Computed values

We ran r²SCAN on the LaAl₁₂ (100) surface (#139) and found that its surface formation energy is 0.94 J m⁻².

We ran r²SCAN on calcite-type gallium orthoborate and found that its volume is 8.6 Å3/atom. When GaBO3 (R-3c) is measured, the volume is 8.53 Å³/atom (100 K, diffraction).

When SrPdGa₃ (#63) is calculated with r²SCAN, the magnetic moment per atom is 0.00 Bohr magnetons per atom.

When Y3CoO6 (Cmc21) is calculated with r²SCAN+rVV10, the crystal density is 5.33 g cm⁻³, the decomposition energy (negative if stable) is 38 meV atom⁻¹ and the cohesive energy (E_coh) is 6.74 eV per atom.

When the YNb₃₁N₃₂ (100) surface (#221) is calculated with r²SCAN (remark: perhaps lowered by a distortion), the surface formation energy is 1.15 J m⁻².

When KTaWO₆ (#46) is calculated with r²SCAN, the E_f is -2.69 eV per atom.

When the Zn₇In₈SnP₈S₈ (3̄41) surface (#1) is calculated with r²SCAN, the surface formation energy is 0.55 J m⁻².

When Rh₃TlSnS₂ (#166) is calculated with the study of doping limits (r²SCAN+rVV10, against HSE06's band edges), the p-type dopability limit above the valence band edge is -0.11 eV.

When SrCeO3 (Pnma) (no spin) is calculated with r²SCAN, the crystal density is 5.74 g cm⁻³ and the cohesive energy (E_coh) is 6.29 eV per atom. As measured, SrCeO3 (orthorhombic perovskite, Pnma) has a density of 5.81 g/cm³ (298 K, theoretical density from lattice parameters, X-ray diffraction).

When La₁₈Mn₈GaSb₃₆ (#5) is calculated with r²SCAN (remark: the magnetic order is undecided), the magnetic moment per atom is 0.59 Bohr magnetons per atom.

When Ni₉O₁₀ (#2) is calculated with r²SCAN, the elongation of the equilibrium crystal habit is 1.02, the particle flatness (Wulff model) is 1.094, the area fraction of the dominant facet family in the Wulff shape is 35 %, the average surface energy γ_avg of the Wulff particle is 1.09 J m⁻², the formation energy E_f of 5 nm NPs is -1.034 eV per atom and the Wadell sphericity of the Wulff polyhedron is 0.82.

When the Mg₂Cu₃Si (101̄0) surface (#194) is calculated with r²SCAN, the surface formation energy is 1.33 J m⁻².

We ran r²SCAN on the BaAg₂BiSb (112) surface (#129) (slab: large) and found that its meta-GGA (r2SCAN) adsorption energy for *S is -0.59 eV.

When NaIrSe₂ (#166) is calculated with r²SCAN+rVV10, the volume is 20.1 Å3/atom.

We ran HSE06 on In₅As₃Se₃ (#25) and found that its theoretical minimum direct energy gap is 0.84 eV and its theoretical band gap in the presence of spin-orbit coupling is 0.82 eV.

We ran r²SCAN on Ca2Ir3O8 (C2/m) and found that its crystal density is 7.71 g cm⁻³, its decomposition energy (negative if stable) is 55 meV atom⁻¹ and its cohesive energy (E_coh) is 5.34 eV per atom.

When HfTaPd₆ (#123) is calculated with r²SCAN, the volume is 15.5 Å3/atom.

When the ordered In₀.₅Al₀.₅Bi (110) surface (#122) is calculated with r²SCAN+rVV10, the IP is 4.40 eV.

When the MgCdGe₂As₄ (211) surface (#82) is calculated with r²SCAN+rVV10, the surface formation energy is 0.83 J m⁻².

We ran r²SCAN on NbGaGe (#63) and found that its E_f is -0.35 eV per atom.

We ran HSE06 on Ag₂HgSnSe₂S₂ (#5) and found that its theoretical minimum direct energy gap is 0.72 eV and its theoretical band gap in the presence of spin-orbit coupling is 0.69 eV.

When Pr₉In₃N₂ (#164) is calculated with r²SCAN, the E_f is -0.78 eV per atom.

We ran r²SCAN on the Ca₂Rh₃Si₅ (101) surface (#72) and found that its surface formation energy is 1.23 J m⁻².

We ran r²SCAN on CaNi₁₀P₆ (#62) and found that its crystal density is 6.19 g cm⁻³, its decomposition energy (negative if stable) is 5 meV atom⁻¹, its cohesive energy (E_coh) is 4.70 eV per atom and its density of states at the Fermi level is 0.47 per eV per atom.